Mn4As2P (space group Cmcm) | PBE | max. atomic spin moment m_s: 2.410 Bohr magnetons
rock-salt hafnium monoboride | r²SCAN | elastic tensor component C44: 60.39 GPa | Poisson's ratio (Hill): 0.278 | isotropic aggregate V_P: 5.207 km/s | v_t (polycrystal): 2.887 km/s | Debye temperature from elastic wave velocities: 397.0 K
FeSi-type ruthenium monosilicide (space group P2_13), biaxially strained by -2.25% in the (001) plane | HSE06 (remark: doubtful: the step to a band edge, which was taken from another method's bands, may not hold here) | theoretical VBM–CBM gap: 0.51 eV [experiment: unstrained RuSi (P213): band gap 0.31 eV (activated resistivity)]
ordered HgS0.5Te0.5 (space group R-3m), lattice parameters set to Pb2STe values | TPSS | density of states within about 0.2 eV of the Fermi energy: 0.653 states/eV per atom | avg. Fermi velocity v_F: 4.243 10⁵ m/s
Ga2AlIn3P6 (space group P31m), biaxially strained by +2% in the (0001) plane, cell otherwise fixed | GFN1-xTB (tight binding) | E_strained − E_unstrained: 9.270 meV/atom | direction-averaged in-plane stress σ_ip (positive for tension): 2.967 GPa
CuAlTe2, sheet | GLLB-SC | directionally averaged hole effective mass (harmonic mean): 0.373 m₀
ZnHgCdS3 (space group P3m1) | PBE+D3(BJ) | K_0: 62 GPa
Ga3Al2As2Sb3 (space group Cm) | PBEsol | average volume per atom: 26.3 Å^3/atom